Measurements on Co0.25Ni0.75 (alloy, fcc, Fm-3m) find a saturation moment per atom of 0.876 μB (298 K). hybrid DFT (HSE06) gives L12-ordered CoNi3 a net spin moment of 1.04 Bohr magnetons per atom.

DFT (r2SCAN) gives GaAl3N3P in Amm2 (-1% uniaxial strain along [010]) a cell volume per atom of 12.7 Å^3/atom.

optB88-vdW gives MgPbBeSnTe4 in P2/m (remark: doubtful: it includes the strain energy of another functional's geometry) a heat of formation of -0.32 eV per atom.

DFT (LDA) predicts that AgCuLa2Cd2P4 in #8 has a calculated minimum direct energy gap of 0.326 eV.

When unstrained CdSe (P63mc) is measured, the volume is 28.05 Å³/atom (diffraction). DFT (r2SCAN) gives zinc-blende CdSe in F-43m (-3% uniaxial strain along [111]) a cell volume per atom of 28.6 Å^3/atom.

PET-OMat-S (machine-learned potential) predicts that In4NAs3 in #8 has a cell volume per atom of 25.7 Å^3/atom.

DFT (PBEsol) predicts that Cu4CdSrO6 in #25 (+1.2% biaxial strain in the (001) plane) has a DOS near EF (about ±0.4 eV) of 0.300 states/eV per atom, a total energy per atom referenced to zero strain of 2.396 meV/atom and a mean in-plane stress σ∥ (positive = tensile) of 2.550 GPa.

hybrid DFT (HSE06) predicts that Ga2Al2BN5 in Imm2 has a cell volume per atom of 9.8 Å^3/atom.